PBE+D3(BJ) predicts that aluminium chloride (C2/m) (remark: without LO-TO splitting) has a highest optical phonon frequency at Γ of 443 cm⁻¹.

MACE-MPA-0 (machine-learned potential) gives Ca3SiS (P3m1) an atomic volume of 29.1 Å3/atom.

SevenNet-0 (machine-learned potential) gives In2GaP3 (I-4m2) ((001) plane strained biaxially by -3%, remaining dimensions unchanged) a lowest ω_opt(Γ) (< 0 if imaginary) of 55.21 cm⁻¹.

PET-OMat-S (machine-learned potential) predicts that Pb4CdSeTe4 (R3m) has a bulk modulus B_0 of 37 GPa.

PBE+D3(BJ) gives TaNb2Se6 (C2/m) ((001) biaxial strain, ε = -1.5%) an a of 17.63 Å, a lattice parameter b of 3.378 Å, a unit-cell parameter c of 6.168 Å, a theoretical density of 7.600 g/cm³, a mean nearest-neighbour distance of 2.568 Å and a min. Nb–1NN distance of 2.559 Å.

SevenNet-l3i5 (machine-learned potential) gives Ga4N3Sb (Amm2) (remark: without LO-TO splitting) a highest optical phonon frequency at Γ of 436 cm⁻¹.

GFN1-xTB (tight binding) gives GaAlP2 (Cm) (-0.8% biaxial strain in the (001) plane) an E(ε) − E(0) of 1.050 meV/atom and an avg. in-plane stress (+ = tension) of -0.977 GPa.

LDA (VWN) gives MgS2 (P63/mmc) (remark: doubtful: it includes the strain energy of another functional's geometry) a relative energy E_rel (reference: R-3m structure) of 2.39 meV/atom.

PET-MAD-S 1.6+D3(BJ) (machine-learned potential) gives TiO2 (P42/nmc) an atomic volume of 9.8 Å3/atom. As measured, TiO2 (P42/mnm) has a volume of 10.41 Å³/atom (diffraction).

PBE+D3(BJ) gives Sb2S3 (R-3m) (+1.2% biaxial strain in the (0001) plane) an a of 3.925 Å, a unit-cell parameter c of 26.84 Å, a theoretical density of 4.725 g/cm³, a mean nearest-neighbour distance of 2.715 Å, a min. Sb–1NN distance of 2.675 Å and a longest Sb–neighbour distance in the first coordination sphere of 2.878 Å. When unstrained Sb2S3 (stibnite, Pnma) is measured, the density is 4.52 g/cm³.

HSEsol gives RbScO2 (P63/mmc) (-1.5% biaxial strain in the (0001) plane) a calculated bandgap of 4.99 eV.

DFT (PBE) gives MnFeCoNi (Pmmm) (using the MnFePtNi cell parameters) a net spin moment of 2.13 Bohr magnetons per atom. Measurements on unstrained MnFeCoNi (fcc, Fm-3m) find a saturation moment per atom of 0.19 μB (as-cast, not at 0 K).

DFT (PBE) predicts that CaMgZnN2 (P2/c) (remark: doubtful) has a direction-averaged optical dielectric constant of 6.904 and a directionally averaged long-wavelength refractive index of 2.628.

SevenNet-0+D3(BJ) (machine-learned potential) gives BaZrO2I2 (P4mm) a modulus of rigidity (Hill average) of 19.48 GPa, an aggregate Young's modulus Y (VRH) of 49.29 GPa, a c11 of 115.0 GPa, a c12 of 32.95 GPa, a c13 of 15.36 GPa and a c33 of 29.69 GPa.

DFT (PBEsol) gives lanthanum scandate (I4/mcm) (under an applied pressure of 2.5 GPa) an atomic volume of 12.7 Å3/atom. In experiments on LaScO3 (Pnma) at ambient pressure, the volume is 13.31 Å³/atom (diffraction).

HSE06 hybrid DFT gives a sheet of TiSnTeSSe2 (+1% biaxial strain in its plane) (remark: doubtful: the step to a band edge, which was taken from another method's bands, may not hold here) a calculated minimum direct energy gap of 0.513 eV.

r2SCAN meta-GGA gives AlSb (F-43m) (at 4.5 GPa) an atomic volume of 27.4 Å3/atom. Experimentally, AlSb (F-43m) at ambient pressure has a volume of 28.86 Å³/atom (diffraction).

r2SCAN meta-GGA gives Zr2InC MAX phase ((0001) biaxial strain, ε = +3%) a perpendicular strain ε_⊥ along the (0001) normal of -1.547 %.

DFT (PBE) predicts that Sr4Cd4Pb3Te3 (Cm) ((001) biaxial strain, ε = -4.5%) has a density of states within about 0.4 eV of the Fermi energy of 0.323 states/eV per atom, an E(ε) − E(0) of 18.11 meV/atom and an avg. in-plane stress (+ = tension) of -1.914 GPa.

PET-MAD-S 1.6 (machine-learned potential) gives Hf3TaC4 (P4/mmm) a bulk modulus B_0 of 229 GPa.

PET-MAD-S 1.6 (machine-learned potential) gives Ti2PdAu (Pmm2) (+0.75% uniaxial strain along [001]) an atomic volume of 16.1 Å3/atom.

HSE06@PBE gives HfSn3S7Se (P3m1) (under an applied pressure of 4.5 GPa) a calculated bandgap of 1.21 eV.

rev-vdW-DF2 predicts that SnWS4 (P2/m) has a ⟨d_NN⟩ (S site, 3-fold coordination) of 2.539 Å.

SevenNet-0 (machine-learned potential) gives InAlO3 (R3m) a c44 of 91.36 GPa, a Poisson's ratio (Voigt–Reuss–Hill average) of 0.312, a longitudinal sound velocity v_l (polycrystalline) of 7.086 km/s, a transverse sound velocity v_t of the polycrystalline aggregate of 3.705 km/s and a θ_D from elastic constants of 550.6 K.

GFN1-xTB (tight binding) predicts that InGa2AlAs4 (P-4m2) (-3.6% uniaxial strain along [100]) has an atomic volume of 23.5 Å3/atom.

rev-vdW-DF2 predicts that dititanium nitride (R-3m) has a density of states within about 0.2 eV of the Fermi energy of 0.841 states/eV per atom and a mean Fermi speed of 2.895 10⁵ m/s.

PET-OMat-S (machine-learned potential) predicts that Ni3SeO6 (R3) (remark: not the ground state) has a modulus of rigidity (Hill average) of 81.74 GPa, an aggregate Young's modulus Y (VRH) of 209.5 GPa, a c11 of 293.6 GPa, a c12 of 120.3 GPa, a c13 of 91.90 GPa and a c33 of 252.3 GPa.

r2SCAN meta-GGA gives Ta6CN5 (P2/m) a density of states within about 0.4 eV of the Fermi energy of 0.352 states/eV per atom.

DFT (PBEsol) gives Nb4W3Mo (Pm) a density of states within about 0.2 eV of the Fermi energy of 0.630 states/eV per atom.

DFT-LDA gives WGeSi (Cm) a density of states within about 0.4 eV of the Fermi energy of 0.203 states/eV per atom.

DFT-LDA gives Sc4N3F3 (C2) a formation enthalpy of -2.83 eV atom⁻¹.

DFT (PBE) gives NbReS4 (P-6m2) a density of states within about 0.2 eV of the Fermi energy of 0.755 states/eV per atom.